Simulation summary

- Li2BeGeSe4 [I-4]: r2SCAN slope of Eg versus pressure -20.2 meV/GPa, theoretical band gap volume deformation potential 0.86 eV, theoretical dE_g^dir/d ln V -2.19 eV, bulk modulus 42.3 GPa
- Cu2 O4 Y1 [No. 88]: r2SCAN slope of Eg versus pressure -4.8 meV/GPa, theoretical band gap volume deformation potential 0.82 eV, theoretical dE_g^dir/d ln V 0.69 eV, d(log moment)/d(log volume) 0.19, bulk modulus 171 GPa
- Au1 Ge1 O6 Te1 [No. 15]: r2SCAN slope of Eg versus pressure 15.1 meV/GPa, theoretical band gap volume deformation potential -1.52 eV, theoretical dE_g^dir/d ln V -1.52 eV, d(log moment)/d(log volume) -0.48, bulk modulus 101 GPa
- C8H18Cl2N2O2Zn [P-1]: r2SCAN+rVV10 slope of Eg versus pressure 139 meV/GPa, theoretical band gap volume deformation potential -1.99 eV, theoretical dE_g^dir/d ln V -1.99 eV, bulk modulus 14.3 GPa
- C6H8N2O6 [No. 2]: r2SCAN+rVV10 slope of Eg versus pressure -65.3 meV/GPa, theoretical band gap volume deformation potential 1.05 eV, theoretical dE_g^dir/d ln V 0.92 eV, bulk modulus 16.1 GPa
- β-NaN3: r2SCAN slope of Eg versus pressure -50.7 meV/GPa, theoretical band gap volume deformation potential 1.31 eV, theoretical dE_g^dir/d ln V 0.79 eV, bulk modulus 25.8 GPa [observed: NaN3 (C2/m): bulk modulus 17.56 GPa (equation of state)]
- Bi7Ta3O18 [P1]: r2SCAN slope of Eg versus pressure -12.5 meV/GPa, theoretical band gap volume deformation potential 0.85 eV, bulk modulus 67.9 GPa
- Sb2 Se3 [No. 11]: r2SCAN+rVV10 slope of Eg versus pressure -14.4 meV/GPa, theoretical band gap volume deformation potential 0.35 eV, theoretical dE_g^dir/d ln V -1.63 eV, bulk modulus 23.9 GPa [observed: Sb2 Se3 (Pnma): pressure slope of the gap -140 meV/GPa, bulk modulus 32.7 GPa (powder, pressure-volume equation of state)]
- AuGeP [R3m]: r2SCAN slope of Eg versus pressure -61.7 meV/GPa, theoretical band gap volume deformation potential 4.17 eV, theoretical dE_g^dir/d ln V 2.43 eV, bulk modulus 67.6 GPa
- Ca1 F8 Sb2 [No. 12]: r2SCAN+rVV10 slope of Eg versus pressure -30.6 meV/GPa, theoretical band gap volume deformation potential 0.98 eV, theoretical dE_g^dir/d ln V 2.42 eV, bulk modulus 32.1 GPa
- O6 Ti1 V1 Y2 [No. 14]: r2SCAN+U slope of Eg versus pressure -14.3 meV/GPa, theoretical band gap volume deformation potential 2.66 eV, theoretical dE_g^dir/d ln V 2.70 eV, d(log moment)/d(log volume) 0.26, bulk modulus 185 GPa
- C3 N6 Y2 [No. 12]: r2SCAN slope of Eg versus pressure -3.4 meV/GPa, theoretical band gap volume deformation potential 0.33 eV, theoretical dE_g^dir/d ln V -0.49 eV, bulk modulus 96.4 GPa